Q: What does r2SCAN give for V11Ir [Immm]?
A: The density of states within about 0.4 eV of the Fermi level is 1.202 states/eV per atom.

Q: What does PBEsol give for Sn_{Fe} in orthorhombic FeAl6 [Cmcm] (sublattice concentration 1/4)?
A: The density of states within about 0.4 eV of the Fermi level is 0.439 states/eV per atom.

Q: What does WC give for monoclinic Rh8Pt3 [C2/m]?
A: The density of states within about 0.4 eV of the Fermi level is 1.544 states/eV per atom.

Task: estimate the r2SCAN result for trigonal Y3Ni2AuIn3 [P31m].
Answer: density of states within about 0.4 eV of the Fermi level 0.601 states/eV per atom

Task: estimate the r2SCAN result for tetragonal MnFe3Pt2Al6 [I4mm] (remark: doubtful: it relaxed to a cell whose proportions differ from the given one's by over 8%).
Answer: density of states within about 0.4 eV of the Fermi level 0.448 states/eV per atom, spin polarisation near the Fermi level -13.03 % and largest spin moment on one atom 3.507 μB

Q: What does AM05 give for Ni_{As} in cubic Ag3AsO4 [P-43n] (sublattice concentration 1/4)?
A: The density of states within about 0.4 eV of the Fermi level is 0.417 states/eV per atom, the spin polarisation near the Fermi level is -13.40 %, the net spin moment of the cell is 4.873 μB and the largest spin moment on one atom is 1.812 μB.

Q: What does LDA give for ScFe4Al8 [I4/mmm]?
A: The density of states within about 0.4 eV of the Fermi level is 0.618 states/eV per atom, the spin polarisation near the Fermi level is -21.27 % and the largest spin moment on one atom is 1.263 μB.
Measurements on ScFe4Al8 (I4/mmm) find an ordered moment of 1.19 μB (single crystal, for Fe, 8 K, single-crystal neutron diffraction).

Q: What does r2SCAN give for orthorhombic Ru2CoPtAl4 [Cmmm]?
A: The density of states within about 0.4 eV of the Fermi level is 0.382 states/eV per atom, the spin polarisation near the Fermi level is -3.47 % and the largest spin moment on one atom is 0.897 μB.